First-principles data

crystal & symmetry & system & theory & remark & result & expt. \\
\hline
AlBNP & Pmm2 & +2.4% uniaxial strain along [001] & optB86b-vdW & - & average DOS within approximately ±0.2 eV of the Fermi level 0.180 states/eV per atom; average Fermi velocity 7.824 10⁵ m/s & - \\
In$_{2}$LiPtTi$_{2}$ & P$\bar{6}$m2 & - & BEEF-vdW & - & formation energy from the elements -0.27 eV per atom & - \\
TiAg$_{4}$Te$_{4}$ & I$\bar{4}$2m & biaxially strained by -4.5% in the (110) plane, cell otherwise fixed & HSE06 hybrid DFT & - & calculated bandgap 1.49 eV & - \\
Cd$_{2}$NiCo & P4/mmm & - & r2SCAN+rVV10 & doubtful & total magnetic moment per atom 0.38 μ_B/atom & - \\
SnCdK$_{2}$S$_{4}$ & I$\bar{4}$ & - & DD-r2SCANH & - & calculated bandgap 3.80 eV & SnCdK2S4 (monoclinic): band gap = 2.2 eV \\
lithium aluminum disulfide & I$\bar{4}$2d & - & HSE06 hybrid DFT & - & calculated bandgap 4.59 eV & - \\
LaSrPSe & R3m & (0001) plane strained biaxially by +0.8% & vdW-DF2 & - & calculated bandgap 1.25 eV & - \\
HfAu3S4 & P-43m & - & HSE06 hybrid DFT & without LO-TO splitting & ω$_{max}$(Γ) 357 cm-1 & - \\
HgMn$_{2}$Mg$_{3}$Se$_{6}$ & P3m1 & - & r2SCAN meta-GGA & not the ground state; without LO-TO splitting & ω$_{max}$(Γ) 318 cm-1 & - \\
Zn$_{4}$MgSe$_{3}$Te$_{2}$ & R3m & - & DFT (PBEsol) & - & atomic volume 25.4 Å³ per atom & - \\
GeBi$_{4}$Te$_{7}$ & P$\bar{3}$m1 & uniaxial strain ε = -2.4% along [11$\bar{2}$0] & r2SCAN+rVV10 & - & atomic volume 33.2 Å³ per atom & - \\
ZnCdMnO$_{3}$ & P$\bar{3}$m1 & cell parameters taken from MgCdZnO$_{3}$ & DFT (PBEsol) & - & total magnetic moment per atom 0.82 μ_B/atom & - \\
SnCuPd$_{2}$ & I4/mmm & (010) plane strained biaxially by -4.5% & WC & - & calculated bandgap 0.00 eV & - \\
Al$_{3}$Ag$_{2}$LiO$_{6}$ & C2/m & - & MACE-MPA-0 (machine-learned potential) & without LO-TO splitting & ω$_{max}$(Γ) 676 cm-1 & - \\
In$_{2}$ZnSr$_{3}$ & P4/mmm & - & r2SCAN meta-GGA & - & crystallographic density D$_{x}$ 4.815 g/cm^3; mean nearest-neighbour distance 3.446 Å; unit cell dimension a 3.912 Å; cell parameter along the c axis 12.57 Å; mean distance between the zinc site and the 14 closest atoms 3.635 Å & - \\
wurtzite indium phosphide & P6$_{3}$mc & (10$\bar{1}$0) plane strained biaxially by -1.5% & DFT (PBEsol) & - & calculated bandgap 0.69 eV & InP (P63mc): band gap = 1.42 eV (nanostructure, 300 K, photoluminescence) \\